Computed values

| formula | space group | case | functional | V/N [Å3/atom] | measured |
|---|---|---|---|---|---|
| ordered CdS0.25Se0.25Te0.5 | Pm | at p = 4 GPa | LDA | 27.7 | - |
| CuBiSCl2 | Cmcm | - | LDA | 20.2 | volume 21.81 Å³/atom (diffraction) |
| WReSe3Te | P3m1 | - | PBE+D3(BJ) | 20.4 | - |
| LiAg3 | P6_3/mmc | - | PBEsol | 16.0 | - |
| ordered W0.75Mo0.25S2 | P-6m2 | - | PET-OMAD-S+D3(BJ) (machine-learned potential) | 16.5 | - |
| ZrPtGe2 | Pmn2_1 | - | SCAN | 17.5 | - |
| W2S3Te | Imm2 | +1.2% biaxial strain in the (010) plane | MACE-MPA-0+D3(BJ) (machine-learned potential) | 19.9 | - |
| MgZn3O4 | Pmm2 | +0.8% uniaxial strain along [100] | r2SCAN | 11.9 | - |